Compound & Symmetry & Case & expt. & Method & Volume [Å³/atom] \\
\hline
In3PAsSb & P3m1 & - & - & GGA-PBE & 30.7 \\
cubic ordered GaSb$_{0.75}$P$_{0.25}$ & No. 215 & +1% (001) biaxial strain & - & GGA-PBE & 27.9 \\
o-hafnium oxide & No. 29 & uniaxially strained by +1% along [100] & unstrained HfO2 (P21/c): volume 11.53 Å³/atom (diffraction) & PET-MAD-S 1.6 (machine-learned potential) & 11.2 \\
NbSi5C6 & P3m1 & -0.8% biaxial strain in the (0001) plane & - & PET-OMat-S (machine-learned potential) & 11.0 \\
tetragonal LaLuAl$_2$O$_6$ & No. 123 & - & - & PET-OMat-S (machine-learned potential) & 10.5 \\
cubic BaF2 & Fm-3m & - & volume 19.86 Å³/atom (diffraction) & GGA-PBEsol & 19.5 \\
monoclinic GeSi$_2$N$_4$ & No. 6 & -1% (100) biaxial strain & - & GFN1-xTB (tight binding) & 11.7 \\
tetragonal La$_2$S$_2$Te & No. 139 & under 6 GPa pressure & - & GGA-PBEsol & 25.8 \\
tetragonal ordered InAs$_{0.5}$Sb$_{0.5}$ & No. 115 & under 4.5 GPa pressure & - & RPBE & 31.5 \\
hexagonal Sn$_2$N$_2$S & No. 194 & - & - & GGA-PBEsol & 14.9 \\
Ir4In5Ga3 & P-43m & - & - & r2SCAN meta-GGA & 19.8 \\
rhombohedral nickel selenide & - & - & NiSe (P63/mmc): volume 15.51 Å³/atom (diffraction) & r2SCAN meta-GGA & 15.8 \\
monoclinic MnSbSe$_2$I & No. 12 & - & volume 27.15 Å³/atom (153 K, diffraction) & GGA-PBE & 28.0 \\
orthorhombic ordered Ge$_{0.5}$Si$_{0.5}$O$_2$ & No. 65 & uniaxially strained by +3% along [010] & - & rigid-ion Morse (force field) & 9.0 \\
tetragonal InPS$_4$ & No. 82 & - & volume 23.87 Å³/atom (diffraction) & PET-OMAD-S (machine-learned potential) & 24.0 \\
tetragonal neodymium cuprate (Nd$_2$CuO$_4$) & No. 139 & - & volume 13.45 Å³/atom (20 K, diffraction) & r2SCAN meta-GGA & 13.2 \\